Computed values

VGaAl₂ (P4₂/mmc) was studied in DFT-r2SCAN, where its magnetic moment equals 0.00 μB per atom.
Within DFT-r2SCAN, LaPtN (P4/mmm) is found to have a magnetic moment of 0.00 μB per atom.
In the lab, BN (hexagonal layered (hBN), P63/mmc) shows a size of the birefringence of 0.9 (single crystal, at 250 nm, optically negative, imaging spectroscopic ellipsometry). Within crystal optics for second-harmonic generation (r²SCAN's bands, shifted to HSE06's gap), r-BN (R3m) (wavelength: 532) is found to have a walk-off of the best phase-matched direction at 532 nm of 20.3 degrees, a birefringence at 532 nm of 0.503 and a shortest phase-matched harmonic of 228 nm.
Within DFT-PBEsol, Zr₂Rh (P6₂22) is found to have a formation energy of -0.56 eV per atom.